We ran DFT (PBEsol) on YIr₃B₂ (space group P6/mmm) and found that its atomic volume is 13.2 A^3/atom. As measured, YIr3B2 (C2/m) has a volume of 13.18 Å³/atom (diffraction).

When the (110) surface of ZnO (space group I4/m) (11.6 Å film) is calculated with DFT (PBEsol), the ionisation energy is 5.92 eV. Measurements on ZnO (P63mc) find an ionisation energy of 7.92 eV.